Crystal & Space group & System & Theory & Remark & Result & experimental value \\
\hline
CuAlTe2 & - & neutral Cu vacancy in a sheet, 36-atom cell & PBEsol & - & maximum local spin moment 0.061 Bohr magnetons & - \\
tetragonal MoO$_{2}$ & - & (101) surface plane, slab thickness = 5.2 Å & r2SCAN & doubtful & maximum local spin moment 0.000 Bohr magnetons & - \\
La₂NiRuO₆ & P2₁/c & (010) slab, d_slab = 8.5 Å & HSE06 & - & maximum local spin moment 1.740 Bohr magnetons & - \\
BaEu$_{3}$H$_{4}$Cl$_{4}$ & I4mm & - & LDA+U & - & maximum local spin moment 6.750 Bohr magnetons & - \\
Ba₂LaRuO₆ & P1̄, No. 2 & - & HISS & not the ground state; doubtful: differences from other cells or methods may come from unequal k-meshes, smearings or other settings & maximum local spin moment 1.975 Bohr magnetons & ordered moment = 1.96 μB (powder, for Ru, neutron diffraction) \\
Al$_{5}$B$_{20}$CN$_{24}$ & P1 & - & LAK & - & maximum local spin moment 0.325 Bohr magnetons & - \\
KAgReBr$_{5}$Cl & P1 & - & r2SCAN & - & maximum local spin moment 2.479 Bohr magnetons; mixing enthalpy with respect to P312 KAgReCl$_{6}$ and P312 KAgReBr$_{6}$ -1.370 meV per atom & - \\
Cs$_{2}$InCrI$_{6}$ & Fm-3m & (110) surface plane, slab thickness = 8.3 Å & HSE06 & not the ground state & maximum local spin moment 3.312 Bohr magnetons & - \\
2H-WS2 & P63/mmc & Au substituting for W, 1 in 8 & OFR2 & - & maximum local spin moment 0.369 Bohr magnetons & - \\
NiTeO4 & Imma & - & TASK & not the ground state & maximum local spin moment 1.666 Bohr magnetons & - \\
ordered SrS$_{0.8}$Se$_{0.2}$ & C2/m & As$_{S}$ center (site 2 of 2), 1 in every 12 substituted & r2SCAN & doubtful: two programs disagree under PBEsol & maximum local spin moment 0.612 Bohr magnetons & - \\
Cs2OsO2F4 & C2/m & neutral O vacancy, 36-atom cell & r2SCAN & doubtful: differences from other cells or methods may come from unequal k-meshes, smearings or other settings & maximum local spin moment 0.831 Bohr magnetons & - \\
KCrO2 & C2/m & - & r2SCAN & - & maximum local spin moment 2.845 Bohr magnetons & - \\
IrIn$_{2}$BiO$_{8}$ & Cmmm & (010) surface plane, slab thickness = 3.5 Å & HSE06 & not the ground state & maximum local spin moment 0.892 Bohr magnetons & - \\
Ti2CoAl & I4/mmm & neutral Al vacancy, 32-atom cell & r2SCAN & doubtful & maximum local spin moment 1.217 Bohr magnetons & - \\
ThNAt & P4/nmm & neutral H interstitial, 24-atom cell & r²SCAN+D3(BJ) & doubtful: two programs disagree under rVV10 & maximum local spin moment 0.545 Bohr magnetons & - \\
Hf$_{2}$VS$_{3}$Se$_{3}$ & Cm & - & HSE12s & - & maximum local spin moment 1.845 Bohr magnetons & - \\
PbMn$_{2}$Br$_{6}$ & C2/m & two-dimensional crystal, 1-layer & r²SCAN+rVV10 & - & maximum local spin moment 4.518 Bohr magnetons & - \\
CoPtO$_{3}$ & Cmmm & - & HSE06 & - & maximum local spin moment 2.740 Bohr magnetons & - \\
NbSb$_{13}$Te$_{21}$ & R3 & - & MVS & - & maximum local spin moment 1.470 Bohr magnetons & - \\
LaFeF$_{6}$ & Fm-3m & (001) surface plane, slab thickness = 8.5 Å & r2SCAN & - & maximum local spin moment 4.035 Bohr magnetons & - \\
CsVSSe$_{2}$ & P-1 & (010) surface plane, slab thickness = 13.1 Å & r2SCAN & - & maximum local spin moment 1.442 Bohr magnetons & - \\
Cs$_{3}$CuF$_{6}$ & P-1 & - & r2SCAN & - & maximum local spin moment 1.224 Bohr magnetons & - \\
Rb$_{2}$ReCl$_{6}$ & Fm-3m & (111) surface plane, slab thickness = 5.7 Å & HSEsol & not the ground state & maximum local spin moment 2.108 Bohr magnetons & - \\